First-principles data

chalcopyrite silver aluminium telluride (ε_biax = +1.6% in the (001) plane) was studied in PBE (remark: without LO-TO splitting), where its highest zone-center phonon equals 298 cm⁻¹.
elemental silver in #191 was studied in EAM (force field) (remark: without LO-TO splitting), where its highest zone-center phonon equals 166 cm⁻¹.
Al3As2Sb in #44 was studied in PBE (remark: without LO-TO splitting), where its highest zone-center phonon equals 341 cm⁻¹.
InGa3N4 in Pm (+1% uniaxial strain along [010]) was studied in PBE (remark: without LO-TO splitting), where its highest zone-center phonon equals 656 cm⁻¹.
Ga2CCl2 in #164 was studied in rVV10 (remark: without LO-TO splitting), where its highest zone-center phonon equals 461 cm⁻¹.
CuAlSSe in #25 was studied in PBEsol (remark: without LO-TO splitting), where its highest zone-center phonon equals 420 cm⁻¹.
barium sulphide in #194 (uniaxially strained by +2.4% along [1-100], zero transverse strain) was studied in PBE+D3 (remark: without LO-TO splitting), where its highest zone-center phonon equals 224 cm⁻¹. When unstrained BaS (Fm-3m) is measured, the highest zone-centre phonon is 150 cm⁻¹ (infrared reflection TO mode).
Within MACE-MPA-0 (machine-learned potential), SrSnTi2O6 in #121 (remark: without LO-TO splitting) is found to have a highest zone-center phonon of 768 cm⁻¹.
Within PBE, ordered Ta0.875Nb0.125C in #12 (remark: without LO-TO splitting) is found to have a highest zone-center phonon of 665 cm⁻¹.
elemental silicon was studied in LAK (remark: without LO-TO splitting), where its highest zone-center phonon equals 521 cm⁻¹. Experimentally, it has a highest zone-centre phonon of 523 cm⁻¹ (298 K, Raman scattering).
Fe2P-type dipalladium silicide was studied in r2SCAN (remark: without LO-TO splitting), where its highest zone-center phonon equals 358 cm⁻¹.
Lu2AgTl in #225 (at 3 gigapascals) was studied in PET-MAD-S 1.6 (machine-learned potential) (remark: without LO-TO splitting), where its highest zone-center phonon equals 113 cm⁻¹.
Within PBEsol, ordered ZnTe0.5S0.5 in #115 (remark: without LO-TO splitting) is found to have a highest zone-center phonon of 266 cm⁻¹.
Li2PdH4 in #139 (ε_biax = +1.5% in the (001) plane) was studied in PBE (remark: without LO-TO splitting), where its highest zone-center phonon equals 1874 cm⁻¹.
Within GFN1-xTB (tight binding), carborundum in #187 (+3.6% (0001) biaxial strain, out-of-plane dimension fixed) (remark: without LO-TO splitting) is found to have a highest zone-center phonon of 709 cm⁻¹. In the lab, unstrained SiC (3-layer polytype, F-43m) shows a highest zone-centre phonon of 795 cm⁻¹ (Raman).
SnNbGe2 in #115 was studied in PBE (remark: without LO-TO splitting), where its highest zone-center phonon equals 262 cm⁻¹.
Within PW91, cubic aluminium nitride in #216 (+2% (111) biaxial strain, out-of-plane dimension fixed) (remark: without LO-TO splitting) is found to have a highest zone-center phonon of 615 cm⁻¹. As measured, AlN (F-43m) has a highest zone-centre phonon of 646 cm⁻¹ (film, infrared spectroscopic ellipsometry).
Within PBE, GaAl2Sb3 in #119 (uniaxially strained by +1% along [001], zero transverse strain) (remark: without LO-TO splitting) is found to have a highest zone-center phonon of 324 cm⁻¹.
Be3HgS2Se2 in R3m was studied in PET-OMat-S (machine-learned potential) (remark: without LO-TO splitting), where its highest zone-center phonon equals 602 cm⁻¹.
ordered ZnS0.5Se0.5 in #115 was studied in PBEsol+U (remark: without LO-TO splitting), where its highest zone-center phonon equals 287 cm⁻¹.
Within MACE-MPA-0 (machine-learned potential), Fe3Co3Pt2 in #47 (remark: without LO-TO splitting) is found to have a highest zone-center phonon of 214 cm⁻¹.
Within CHGNet 0.3.0+D3(BJ) (machine-learned potential), 3R-indium(II) selenide (remark: without LO-TO splitting) is found to have a highest zone-center phonon of 166 cm⁻¹. As measured, it has a highest zone-centre phonon of 227 cm⁻¹ (gamma (layered), Raman).
Within WC, AuAlSn2 in #164 (remark: without LO-TO splitting) is found to have a highest zone-center phonon of 310 cm⁻¹.
Within SevenNet-l3i5 (machine-learned potential), PdCuPtSn in #216 (remark: without LO-TO splitting) is found to have a highest zone-center phonon of 167 cm⁻¹.